MnCo3Ge2 (P-3m1, #164), (11-20) slab, slab: large
functional: BEEF-vdW, on RPBE's structures
adsorption energy of O by BEEF-vdW: -0.49 eV

RaSr11V24O72 (Pm, #6)
functional: HSE06
computed band gap: 4.3 eV

Hf12TiN7F (P1, #1), spin-restricted
functional: r2SCAN
volume: 14 Å³/atom

Ba3Pt4As4 (Immm), (015) surface
functional: r2SCAN
work function: 3.6 eV

UPt2Zn4 (P42/mnm)
functional: r2SCAN
formation energy: -0.6 eV/atom

SrCd2P2 (P-3m1, #164)
functional: HSE06
computed band gap: 1.5 eV
lab value: band gap 1.29 eV (a direct gap, at 298 K, by photoluminescence, on a powder)

RhZr7O16 (P1, #1)
functional: r2SCAN
shear modulus: 81 GPa
Young's modulus: 204 GPa

Rh7Pt5 (C2/m, #12), (1 0 0) slab
functional: r2SCAN
work function: 5.3 eV